Simulation summary

| formula | space group | case | theory | remark | result | measured |
|---|---|---|---|---|---|---|
| ordered Mg0.25Zn0.75S | P-43m | Bi dopant on a S site, on 1 of 16 sublattice sites | PBE0-1/3 | doubtful | calculated largest energy gap near the Fermi level 2.340 eV | Mg0.25Zn0.75S (alloy, P63mc): band gap 3.95 eV (film, 300 K, optical transmission) |
| ordered ZnS0.5Se0.5 | Cm | neutral Se vacancy (site 1 of 4), 32-atom host supercell, chemical potentials taken from the elemental phases | HSE06 | - | E_f 3.64 eV | - |
| Sr4Sn2Bi5 intermetallic | P2/m | (001) slab, 9.9 Å slab | r2SCAN+SOC | - | electron work function 3.71 eV | - |
| AgCl | P42/mnm | (100) surface, 14.1 Å film | GGA-PBEsol | - | mean nearest-neighbour (NN) spacing 2.498 Å; slab thickness between the outermost nuclei 10.75 Å; shortest interatomic contact 2.472 Å | - |
| Sr6RhGa2 intermetallic | P-62m | (10-10) slab, 15.3 Å slab | r²SCAN | - | surface formation energy 0.51 J m⁻² | - |
| ScHfIrPd | F-43m | - | PET-OMat-S (machine-learned potential) | - | lowest zone-center optical phonon frequency (negative if imaginary) 76.22 1/cm | - |
| cesium lithium antimonide (Cs2LiSb) | Cmcm | - | HSE06 | - | calculated largest energy gap near the Fermi level 1.484 eV; calculated energy separation between the highest filled and lowest empty states 1.484 eV | - |
| beta-NaFeO2-type CdGeN2 | - | (010) slab, 13.7 Å slab | HSEsol+SOC | - | calculated band gap 2.10 eV | - |
| RbAuSeS2 | C2/c | - | GGA-PBEsol | - | E_form -0.46 eV atom⁻¹ | - |
| palladium silicide (Pd3Si4) | C2/m | - | HSE06 | - | calculated band gap 0.00 eV | - |
| Hf2ZrTiO8 | Pm | neutral Zr-on-Hf antisite (site 2 of 2), 24-atom cell | GGA-PBEsol | - | average outward breathing displacement of the defect's nearest neighbours 0.007 Å; maximum host-atom displacement 0.015 Å | - |
| ordered AlAs0.5Sb0.5 | Pmc21 | (010) slab, 14.4 Å slab | HSE06 | - | calculated band gap 1.28 eV | - |